DFT-HSE06 run on tetragonal AlInSc2N4 (space group #99) finished: computed band gap = 1.26 eV
BEEF-vdW run on 1T-niobium ditelluride, pressure: 0.5 GPa finished: lowest optical phonon at the zone centre (negative if imaginary) = 104.6 cm⁻¹
DFT-r2SCAN run on hexagonal WAs2 (tungsten diarsenide) (space group #187) finished: volume = 19.2 Å³/atom
DFT-HSE06 run on orthorhombic NbV2CN2 (space group #44) finished: computed band gap = 0.00 eV
DFT-HSE06 run on orthorhombic V2Hf2C3N (space group #47) finished: density of states within about 0.2 eV of the Fermi level = 0.263 states/eV per atom
DFT-r2SCAN run on orthorhombic CrNb5 (space group #65), pressure: 5 GPa finished: lattice constant a = 4.663 Å, lattice constant b = 13.24 Å, lattice constant c = 3.211 Å, density = 8.652 g/cm³, mean distance to the nearest neighbour = 2.667 Å, shortest distance from Cr to its first shell of neighbours = 2.619 Å
r2SCAN+rVV10 run on trigonal SnTiZrS6 (space group #156) finished: volume = 21.7 Å³/atom
DFT-PBEsol run on tetragonal GaCsS2 (space group #140) finished: volume = 27.0 Å³/atom; vs experiment: GaCsS2 (C2/c): volume 30.83 Å³/atom (diffraction)